Computed values

PtCu3 [Cmmm] was studied in HSE06, where its density of states N(E) averaged over approximately EF ± 0.2 eV equals 0.213 states/eV per atom and its avg. Fermi velocity vF equals 10.54 10⁵ m/s.

GaAlB2P4 [Pm] was studied in HSE12s, where its calculated VBM–CBM gap equals 1.17 eV.

LaRuAsO [P4/nmm] was studied in vdW-DF-C09, where its density of states N(E) averaged over approximately EF ± 0.2 eV equals 0.286 states/eV per atom.

Within LDA, TiCuAl4 [P3m1] is found to have a density of states N(E) averaged over approximately EF ± 0.2 eV of 0.682 states/eV per atom.

AuAgF6 [P312] was studied in r2SCAN+SOC, where its effective mass of electrons equals 1.37 m_0.

Within r2SCAN, MgAl2GeN4 [I-42m] (+3% biaxial strain in the (100) plane, other dimensions held) is found to have a strain energy of 24.14 meV/atom and a mean in-plane normal stress in the tension-positive convention of 11.27 GPa.

ZrNi6P4 [P-6m2] was studied in PBEsol, where its K0 equals 207 GPa.

NiAl4 [I4/mmm] was studied in LDA, where its density of states N(E) averaged over approximately EF ± 0.2 eV equals 0.326 states/eV per atom.

tin dibromide [C2/m] (at 8 GPa) was studied in r2SCAN+rVV10, where its calculated VBM–CBM gap equals 1.12 eV. In experiments on SnBr2 (Pnma) at ambient pressure, the band gap is 3.4 eV (powder, 300 K, diffuse reflectance).

Within PBEsol, Mg4RhAg [P4/mmm] is found to have a density of states N(E) averaged over approximately EF ± 0.2 eV of 0.281 states/eV per atom, a Voigt–Reuss–Hill shear modulus of 37.22 GPa, a VRH-averaged elastic modulus E of 93.85 GPa, an elastic constant C11 of 105.8 GPa, an elastic constant C12 of 66.03 GPa and an elastic constant C13 of 50.70 GPa.

Within PET-MAD-S 1.6 (machine-learned potential), BaCaCdSb2 [Cmc21] is found to have an atomic volume of 33.2 Å3/atom.

Within HSE06, LiIn2SbTe2 [I-4m2] (+1.5% biaxial strain in the (110) plane) is found to have a calculated minimum direct band gap of 1.040 eV, a strain energy of 1.824 meV/atom and a mean in-plane normal stress in the tension-positive convention of 0.569 GPa.

Within r2SCAN, Fe6Co2NiSi3 [Imm2] is found to have an atomic volume of 10.9 Å3/atom.

Within HSE06, Sr2HfSe4 [I4/mmm] (on the lattice of Ba2HfSe4) is found to have a calculated VBM–CBM gap of 1.11 eV.

V5Ag [Cmmm] was studied in PET-MAD-S 1.6 (machine-learned potential) (remark: without LO-TO splitting), where its highest-frequency Γ mode without LO–TO splitting equals 276 cm-1.

Within SG4, In2BSb3 [P3m1] is found to have a K0 of 51 GPa.

HfZrMoGa [P4mm] was studied in HSE06, where its atomic volume equals 18.6 Å3/atom.

Within rSCAN, MgPt6Cu [Fm-3m] (remark: doubtful) is found to have a density of states N(E) averaged over approximately EF ± 0.2 eV of 0.774 states/eV per atom.

BaInGe [Pnma] was studied in GAM, where its atomic volume equals 32.4 Å3/atom.

Within r2SCAN+D3(BJ), ZrTa3Si4Te4 [I4mm] (+1.2% biaxial strain in the (001) plane) is found to have a lowest zone-centre optic mode frequency (negative when imaginary) of 71.18 cm-1.

VCo3Ga2 [Cmmm] was studied in LDA, where its magnetization M equals 0.20 μB per atom.

LiRbKSb [F-43m] was studied in r2SCAN (remark: doubtful), where its mh* (harmonic average over directions) equals 1.764 m_0.

Within HSE06, TiGa2Al3 [P-4m2] is found to have a density of states N(E) averaged over approximately EF ± 0.2 eV of 0.263 states/eV per atom.

Rb2KAt3 [P-3m1] was studied in PBEsol, where its elastic constant C13 equals 8.75 GPa, its elastic constant C33 equals 13.72 GPa, its elastic constant C44 equals 8.52 GPa, its Poisson's ratio νH in the Hill approximation equals 0.299, its polycrystalline longitudinal sound velocity equals 1.902 km/s and its polycrystalline transverse sound velocity equals 1.019 km/s.